When Ga0.6In0.4P (alloy, F-43m) is measured, the band gap is 1.85 eV (approximate; 30-35 nm film made by In ion implantation of GaP(111) and annealing). According to HSE06 hybrid DFT, tetragonal indium gallium phosphide (In2Ga3P5) (space group I-4m2, No. 119) has a calculated E_gap of 1.94 eV.
According to r2SCAN meta-GGA, orthorhombic Ag4Zn2InGa intermetallic (space group Cmmm, No. 65) (-0.75% strain applied along the [001] axis) has a lattice parameter along the a axis of 5.838 Å, a cell parameter along the b axis of 7.935 Å, a length of lattice vector c of 5.873 Å, a ρ of 9.117 g/cm^3, an average nearest-neighbor distance of 2.858 Å and a minimum first-shell distance around Zn of 2.849 Å.
Measurements on HInO2 (phase not stated) find a band gap of 3.7 eV. At the HLE17 level, HInO2 (space group R3m) shows a calculated E_gap of 3.21 eV.
At the HSE06+D3(BJ) level, monoclinic CS2 (space group C2/c, No. 15) shows a lowest ω_opt(Γ) (< 0 if imaginary) of 59.01 cm-1.
According to DFT-LDA, trigonal CuGeBi (space group P3m1, No. 156) has a DOS within ~0.2 eV of EF of 0.366 states/eV per atom and a Fermi-surface average of vF of 9.458 10⁵ m/s.
According to rev-vdW-DF2, Ti4Pt4Ge3Si (space group Amm2) (remark: doubtful) has an average electron effective mass of 0.55 m0.
At the MACE-MPA-0 (machine-learned potential) level, rhombohedral MgHg4S3Te2 (space group R3m, No. 160) shows an average volume per atom of 30.6 Å^3/atom.
At the r2SCAN meta-GGA level, orthorhombic Pd5Hf intermetallic (space group Cmmm, No. 65) (lattice fixed to that of Pd5Zn) shows an average nearest-neighbor distance of 2.715 Å and a mean distance d_avg of the 12 nearest atoms from the Hf site of 2.740 Å.
At the LAK level, tetragonal Ba2Y2LiAg3 intermetallic (space group I4mm, No. 107) (-1.5% strain applied along the [001] axis) shows a DOS within ~0.2 eV of EF of 0.869 states/eV per atom.
According to DFT (PBEsol), rhombohedral magnesium tantalum carbide (MgTa2C) (space group R-3m, No. 166) has a lowest ω_opt(Γ) (< 0 if imaginary) of 127.5 cm-1, a phonon-limited in-plane resistivity ρab at 300 K of 40.04 uOhm cm, a phonon-limited resistivity along the c axis at 300 K of 32.95 uOhm cm, a total EPC strength λ of 0.340 and an electronic mean free path at T = 300 K of 8.594 nm.
At the mBEEF level, tetragonal magnesium mercury zinc selenide (MgHg2Zn2Se5) (space group I-4m2, No. 119) shows a calculated E_gap of 0.96 eV.
According to rSCAN, trigonal TaSi5C6 (space group P3m1, No. 156) has a DOS within ~0.4 eV of EF of 0.173 states/eV per atom.
According to vdW-DF2, tetragonal rubidium magnesium antimonide (RbMg4Sb3) (space group P4/mmm, No. 123) (at a pressure of 4 GPa) has a lowest ω_opt(Γ) (< 0 if imaginary) of 58.69 cm-1.
When Pt (Fm-3m) is measured, the volume is 15.08 Å³/atom (diffraction). According to r2SCAN meta-GGA, hcp Pt has an average volume per atom of 15.4 Å^3/atom.
At the DFT-LDA level, rhombohedral magnesium cadmium zinc sulfide (MgCdZn3S5) (space group R3m, No. 160) shows a harmonic mean of the directional hole effective masses of 0.483 m0.
According to DFT (PBEsol), tetragonal LuPd2Ga2 intermetallic (space group I4/mmm, No. 139) has a ρλ figure of merit for c-axis transport of 12.13 10⁻¹⁶ Ω m².
At the DFT (PBEsol) level, orthorhombic Sr2Ru2NiIrAs4 (space group C222, No. 21) ((010) in-plane biaxial strain of -3.6%, no out-of-plane cell relaxation) shows a lowest ω_opt(Γ) (< 0 if imaginary) of 22.90 cm-1.
According to MACE-MPA-0 (machine-learned potential), In3AlP2Sb2 (space group P3m1) (on the lattice of Ga3AlP2Sb2) has a lowest ω_opt(Γ) (< 0 if imaginary) of 12.39 cm-1.
According to SCAN, antiperovskite Ti3InN (+1.5% strain applied along the [001] axis) has an average volume per atom of 14.5 Å^3/atom.
At the r2SCAN meta-GGA level, monoclinic KNa2PO3S (space group Cm, No. 8) (under biaxial strain of -0.5% in the (001) plane) shows an ε(0) of 6.4.
In the lab, CdO (Fm-3m) shows an optical gap of 2.5 eV. According to PBE0, rhombohedral cadmium oxide (CdO) (space group R3m, No. 160) has a calculated E_gap of 1.74 eV.
According to vdW-DF3-opt1, trigonal mercury zinc telluride (HgZnTe2) (space group P3m1, No. 156) has a formation energy from the elements of -0.20 eV/atom.
At the HSE06 hybrid DFT level, rhombohedral manganese scandium oxide (MnSc2O) (space group R3m, No. 160) shows a formation energy from the elements of -1.43 eV/atom.
At the DFT-LDA level, orthorhombic MoGeSi (space group Cmmm, No. 65) shows a DOS within ~0.2 eV of EF of 0.134 states/eV per atom.
According to r2SCAN meta-GGA, Eu2Rh4AsP3 (space group Amm2) has a bulk modulus B0 of 129 GPa.
At the r2SCAN+D3(BJ)-ATM+SOC level, trigonal titanium tantalum indium carbide (Ti3TaIn2C2) (space group P3m1, No. 156) shows an average volume per atom of 14.9 Å^3/atom.
At the DFT (PBEsol) level, monoclinic SrIn4Bi2 intermetallic (space group C2/m, No. 12) (lattice fixed to that of BaIn4Bi2) shows a lowest ω_opt(Γ) (< 0 if imaginary) of 30.21 cm-1.
At the r2SCAN+rVV10 level, orthorhombic CrNi5 intermetallic (space group Cmmm, No. 65) (lattice fixed to that of WNi5) shows a total magnetic moment per atom of 0.89 μB/atom.
According to r2SCAN meta-GGA, tetragonal Y2Zn intermetallic (space group I4/mcm, No. 140) has a formation energy from the elements of -0.20 eV/atom.
According to SOGGA, monoclinic barium strontium nickel oxide (BaSr5Ni2O8) (space group C2, No. 5) has a total magnetic moment per atom of 0.25 μB/atom.
According to DFT (PBEsol), tetragonal TaVSi2As2 (space group P4mm, No. 99) has an elastic stiffness constant C33 of 340.5 GPa, an elastic stiffness constant C44 of 94.10 GPa, a Poisson's ratio (Hill) of 0.226, a polycrystalline longitudinal elastic wave velocity vl of 6.228 km s⁻¹, a transverse sound velocity vt of the polycrystalline aggregate of 3.704 km s⁻¹ and a Debye temperature from elastic wave velocities of 496.1 K.
According to DFT (PBEsol), tetragonal TaNbWRu intermetallic (space group P4mm, No. 99) has a formation energy from the elements of -0.22 eV/atom.